Calculated properties

[r2SCAN-L] Zr₃Ga₃Al₂ in Pmmm, orthorhombic, -0.75% biaxial strain in the (100) plane: volume = 18.0 Å³ per atom
[DFT (PBEsol)] Na₂FeRuSe₆ in R-3, rhombohedral: volume = 19.8 Å³ per atom
[DFT (PBEsol)] MoRu₆Co in Cmm2, orthorhombic, -0.8% uniaxial strain along [010]: volume = 13.1 Å³ per atom
[r2SCAN+SOC] ScTa5 in Cmmm, at 1 GPa: volume = 18.6 Å³ per atom
[optB88-vdW] LaAuO2 in Pnnm, +0.5% biaxial strain in the (010) plane: volume = 17.3 Å³ per atom
[HSE03+SOC] La₃Pt₂Ge₂ in Immm, orthorhombic: volume = 25.4 Å³ per atom
[MACE-MPA-0 (machine-learned potential)] Co₂Cu₅Al in R-3m, rhombohedral: volume = 12.1 Å³ per atom
[GFN1-xTB (tight binding)] rock-salt vanadium mononitride in Fm-3m, cubic, at 12 GPa: volume = 7.8 Å³ per atom [expt.: VN (Fm-3m) at ambient pressure: volume = 8.79 Å³/atom (diffraction)]